hybrid DFT (HSE06) gives tetragonal Cu2InAlSe4 (space group I-4) a calculated least direct gap of 1.50 eV, a calculated band gap with spin-orbit coupling of 1.44 eV, a density of 5.19 g/cm³ and an energy above competing phases of 3 meV/atom. hybrid DFT (HSE06) predicts that orthorhombic Sc2TiO5 (space group Cmc21) has a calculated least direct gap of 5.02 eV. hybrid DFT (HSE06) gives tetragonal ordered ZnSe0.5S0.5 (space group P-4m2) a calculated least direct gap of 2.76 eV and a calculated band gap with spin-orbit coupling of 2.66 eV. hybrid DFT (HSE06) predicts that orthorhombic Ba2Sb2O7 (space group Imma) has a calculated least direct gap of 3.28 eV. r²SCANh gives ScMoO4 (space group Pbcn) a calculated least direct gap of 1.34 eV, a density of 4.97 g/cm³ and an energy above competing phases of 42 meV/atom. hybrid DFT (HSE06) predicts that Nd2Zr2O7 (space group Fd-3m) (remark: 4f levels left out) has a calculated least direct gap of 5.17 eV. hybrid DFT (HSE06) gives rhombohedral ZrSe2 (space group R-3m) a calculated least direct gap of 1.84 eV and a calculated band gap with spin-orbit coupling of 0.85 eV. Experimentally, ZrSe2 (1T, P-3m1) has a band gap of 1.2 eV. Experimentally, ZrSe2 (P-3m1) has a smallest direct gap of 1.61 eV. hybrid DFT (HSE06) predicts that monoclinic Eu3(BO3)2 (space group C2/c) has a calculated least direct gap of 2.36 eV.